cubic BAs (F-43m) was studied in GW (G0W0 from PBE), where its calculated band gap equals 1.6 eV. In experiments on it, the band gap is 1.82 eV (zincblende).
GaAl3N4 (P-4m2) (+1% uniaxial strain along [001]) was studied in DFT (PBEsol), where its mean transverse strain equals -0.348 %.
zinc-blende BP (F-43m) was studied in DFT (PBEsol), where its calculated smallest direct gap equals 3.373 eV. When BP (F-43m) is measured, the smallest direct gap is 4.25 eV (film, photo- and electroreflectance).
Within DFT (PBEsol), trigonal AgCuAl (P3m1) is found to have a density of states within about 0.2 eV of the Fermi level of 0.314 states/eV per atom, a mean Fermi velocity of 8.965 10⁵ m/s, a shear modulus (Hill average) of 39.29 GPa, a Young's modulus (Hill average) of 106.3 GPa, an elastic constant C11 of 175.2 GPa and an elastic constant C12 of 98.98 GPa.
Within DFT (PBEsol), NaBiSe2 (R-3m) is found to have a volume of 26 Å³ per atom.
Within LAK, trigonal BaV₂H₂ (P3̄m1) is found to have a density of states within about 0.2 eV of the Fermi level of 0.832 states/eV per atom.
Within DFT (PBEsol), rhombohedral GaBAs₂ (R3m) is found to have a volume of 18 Å³ per atom.
Within DFT (PBE), T2-MgAl₂C₂ (P = 4 GPa) is found to have a volume of 11 Å³ per atom. Measurements on MgAl2C2 (P-3m1) at ambient pressure find a volume of 11.49 Å³/atom (298 K, diffraction).
Within DFT (PBEsol), rhombohedral ordered Ge₀.₅Si₀.₅C (R3m) (biaxially strained by -3.6% in the (112̄0) plane, cell otherwise fixed) is found to have a mean distance to the nearest neighbour of 1.721 Å, a shortest distance from C to its first shell of neighbours of 1.549 Å and a longest distance from C to its first shell of neighbours of 1.549 Å.
antifluorite magnesium plumbide was studied in DFT (PBEsol) (remark: without LO-TO splitting), where its highest zone-center phonon equals 205 cm⁻¹.
B2 ruthenium aluminide (Pm3̄m) was studied in LAK, where its density of states within about 0.4 eV of the Fermi level equals 0.747 states/eV per atom.
trigonal TaWN (P3m1) (cell parameters taken from TaWC) was studied in vdW-DF-cx, where its density of states within about 0.2 eV of the Fermi level equals 0.597 states/eV per atom and its mean Fermi velocity equals 6.127 10⁵ m/s.
Within DFT-LDA, zinc-blende AlAs (F-43m) is found to have a calculated smallest direct gap of 1.760 eV. In the lab, it shows a smallest direct gap of 2.9 eV (300 K).
Within DFT (PBE), trigonal Al₃PN₂ (P3m1) is found to have a density of states within about 0.2 eV of the Fermi level of 0.110 states/eV per atom.
SrMg2N2 (P-3m1) was studied in DFT-LDA, where its volume equals 14 Å³ per atom.
Within DFT (PBEsol), smithsonite (zinc carbonate) (R3̄c) (remark: without LO-TO splitting) is found to have a highest zone-center phonon of 1405 cm⁻¹. Experimentally, ZnCO3 (R-3c) has a highest zone-centre phonon of 1408 cm⁻¹ (powder, Raman).